First-principles data

| Compound | Space group | System | Functional | Remark | Result | measured |
|---|---|---|---|---|---|---|
| Ca3Sc2Os | No. 123 | - | SevenNet-0 (machine-learned potential) | - | ΔEf -0.07 eV/atom | - |
| In3Al2P2As3 | No. 44 | under +1.5% shear between [100] and [001] | PBEsol | - | lowest Γ-point phonon frequency excluding acoustic modes (imaginary reported as negative) 44.35 cm⁻¹ | - |
| Sc2AgZn | No. 123 | - | vdW-DF3-opt1 | - | calculated bandgap 0.00 eV | - |
| β-trisilicon tetranitride | - | - | r2SCAN | without LO-TO splitting | highest-frequency Γ mode without LO–TO splitting 1069 cm⁻¹ | highest zone-centre phonon = 1045 cm⁻¹ (beta, ceramic, 300 K, micro-Raman) |
| KCaSb | P63/mmc | - | PET-OMAD-S (machine-learned potential) | - | Hill shear modulus 20.73 GPa; VRH Young's modulus 50.26 GPa; c11 60.83 GPa; c12 19.45 GPa; c13 16.46 GPa; c33 41.06 GPa | - |
| Fe4ZrSi3 | No. 123 | - | PBEsol | - | ΔEf -0.60 eV/atom | - |
| zincblende beryllium monosulfide | - | pressure: 4.5 GPa | HSE06 | - | calculated bandgap 4.07 eV | BeS (F-43m) at ambient pressure: band gap = 5.5 eV |
| Hf2SnN | No. 160 | - | HSE12s | - | mean atomic volume 16.6 Å³/atom | - |
| SrCaSeTe | No. 160 | - | r2SCAN | - | lattice constant a 4.471 Å; c-axis lattice parameter 22.00 Å; D_calc 4.372 g/cm³; mean nearest-neighbour distance 3.109 Å | - |
| FeIr2Cd3 | No. 123 | - | r2SCAN+SOC | not the ground state | net spin moment 0.55 μ_B/atom | - |
| WRuIrRh | No. 47 | - | r2SCAN | - | ΔEf -0.24 eV/atom | - |
| chalcopyrite lithium indium ditelluride | - | ε_biax = +2.4% in the (110) plane | r2SCAN+D3(BJ) | - | strain energy Es 5.820 meV/atom; mean in-plane stress σ∥ (positive = tensile) 1.186 GPa | - |
| CdZn2STe2 | No. 119 | under uniaxial strain of -3% in the [001] direction | HSE06 | - | lattice constant a 4.319 Å; c-axis lattice parameter 17.63 Å; D_calc 5.356 g/cm³; mean nearest-neighbour distance 2.564 Å; shortest center-to-vertex distance in the Cd coordination polyhedron 2.783 Å; longest Cd bond length in the first coordination shell 2.783 Å | - |
| Rb2BiIO6 | Fm-3m | - | LDA | without LO-TO splitting | highest-frequency Γ mode without LO–TO splitting 623 cm⁻¹ | - |
| LiCaBN2 | No. 119 | - | PBEsol | - | D_calc 1.790 g/cm³; mean nearest-neighbour distance 1.724 Å; lattice constant a 4.229 Å; c-axis lattice parameter 8.905 Å; mean distance d_avg of the 4 nearest atoms from the Li site 2.290 Å | - |
| ZrTiS2Se2 | No. 156 | - | rVV10 | - | mean atomic volume 23.2 Å³/atom | - |
| PdCuAl2 | No. 225 | - | r2SCAN | - | mean atomic volume 13.6 Å³/atom | - |
| Sr2Ru4Ge2AsP | Amm2 | -1% biaxial strain in the (100) plane | MACE-MPA-0 (machine-learned potential) | - | lowest Γ-point phonon frequency excluding acoustic modes (imaginary reported as negative) 87.76 cm⁻¹ | - |
| CdZnGe2Bi4 | No. 82 | - | optB88-vdW | - | lowest Γ-point phonon frequency excluding acoustic modes (imaginary reported as negative) 25.15 cm⁻¹ | - |
| Y3Co2Ga | No. 123 | - | PBEsol | - | net spin moment 0.16 μ_B/atom | - |
| Ta8Cd | No. 139 | - | PBEsol | - | mean atomic volume 17.9 Å³/atom | - |
| Hg2GeSiAs4 | No. 82 | - | MACE-MPA-0 (machine-learned potential) | - | ΔEf 0.05 eV/atom | - |
| ZrAu4 | No. 87 | - | r2SCAN | without LO-TO splitting | highest-frequency Γ mode without LO–TO splitting 171 cm⁻¹ | - |
| HgZn3Se2Te2 | No. 160 | under uniaxial strain of +2% in the [1-100] direction | PBEsol | without LO-TO splitting | highest-frequency Γ mode without LO–TO splitting 219 cm⁻¹ | - |
| InCuSe2 | No. 166 | - | HSE06 | - | ΔEf -0.44 eV/atom | InCuSe2 (I-42d): formation enthalpy = -200 kJ/mol |
| Rh2CuSi2 | No. 127 | - | SevenNet-0 (machine-learned potential) | - | lowest Γ-point phonon frequency excluding acoustic modes (imaginary reported as negative) 20.13 cm⁻¹ | - |
| InAlS2 | No. 8 | - | LDA | - | S-wave velocity of the polycrystalline material 2.211 km/s; θD from elastic constants 258.8 K | - |
| CaZnP | No. 12 | +3% uniaxial deformation along [010], cell otherwise fixed | PET-MAD-S 1.6+D3(BJ) (machine-learned potential) | - | lowest Γ-point phonon frequency excluding acoustic modes (imaginary reported as negative) 109.6 cm⁻¹ | - |
| Rb2ZnCl2Br2 | I4/mmm | - | r2SCAN | - | D_calc 3.664 g/cm³; mean nearest-neighbour distance 2.783 Å; lattice constant a 5.043 Å; c-axis lattice parameter 16.65 Å; mean distance d_avg of the 6 nearest atoms from the Zn site 2.539 Å | - |
| B2 NiMn | No. 221 | - | r2SCAN | without LO-TO splitting | highest-frequency Γ mode without LO–TO splitting 262 cm⁻¹ | - |
| LaPdAs | No. 109 | - | SCAN+rVV10 | - | density of states within about 0.2 eV of the Fermi energy 0.397 states/eV per atom | - |
| Cs2GeCl5I | No. 107 | - | PBEsol | - | electron effective mass m* 0.47 m₀ | - |